[DD-RSH-CAM] CaBa2B2Se4O2 (P-1, no. 2): computed bandgap = 4.27 eV
[HSE] Ni4PtMn (Cmmm, no. 65), ε_[100] = -1.5%, uniaxial: density of states within about 0.2 eV of the Fermi energy = 0.286 states/eV per atom, spin polarisation near the Fermi level = -24.73 %, largest on-site spin moment = 4.160 μ_B, strain energy = 1.032 meV/atom, tension-positive uniaxial stress = -1.712 GPa
[r²SCAN] MgPb4Te3SSe (Cm): m_e* = 0.23 m_e
[TASK] BiSbO4 (Cmc21): m_h* (harmonic average over directions) = 1.788 m_e
[PET-OMAD-S (machine-learned potential)] YScAlN3 (P3m1): lowest zone-center optical phonon frequency (negative if imaginary) = 142.3 cm-1, lattice thermal conductivity (κ_xx + κ_yy + κ_zz)/3 at 300 K = 8.541 W/mK, lattice thermal conductivity perpendicular to the c axis at 300 K = 8.826 W/mK, κ_L along the c axis at 300 K = 7.972 W/mK, isotropic average of the lattice thermal conductivity tensor at 300 K in the absence of isotopic disorder = 8.542 W/mK
[HSE06+D3(BJ)] ordered NbSe0.75S1.25 (Cm, no. 8): density of states within about 0.4 eV of the Fermi energy = 0.398 states/eV per atom
[PET-MAD-S 1.6 (machine-learned potential)] Ag2CdGeSe2Te2 (C2), +1% uniaxial strain along [010], other dimensions held (remark: without LO-TO splitting): highest-frequency Γ mode without LO–TO splitting = 242 cm-1
[HSE] CdB2O4 (cadmium metaborate) (Cccm, no. 66): formation energy = -2.04 eV/atom
[HSE] C-type lutetium disilicate, -1.5% biaxial strain parallel to (100): computed min. direct gap = 6.518 eV [experimental value: unstrained Lu2Si2O7 (C2/m): optical gap = 7.15 eV (10 K, exciton peak in synchrotron VUV luminescence excitation)]
[HSE] Zn3Ca2Se5 (R3m, no. 160): computed min. direct gap = 2.388 eV
[GGA-PBEsol] CaRhGe3 (I4mm): lowest zone-center optical phonon frequency (negative if imaginary) = 98.83 cm-1, phonon contribution to the basal-plane electrical resistivity at 300 K = 32.76 uOhm cm, phonon resistivity ρ_ph parallel to c at T = 300 K = 23.64 uOhm cm, λ_e-ph = 0.489, electron mean free path at 300 K = 6.756 nm
[GGA-PBEsol] AlGa2NP2 (Imm2, no. 44), -1% biaxial strain parallel to (001): average volume per atom = 16.4 Å3/atom
[r²SCAN] TiWHf2Si4 (Pmm2, no. 25): formation energy = -0.30 eV/atom
[PET-MAD-S 1.6 (machine-learned potential)] RaAuSeF (P4/nmm): average volume per atom = 24.3 Å3/atom
[r²SCAN+D4] BiCuS2 (R-3m, no. 166): ε(0) = 31.4
[HSE] AlInYLa (F-43m, no. 216): computed bandgap = 0.00 eV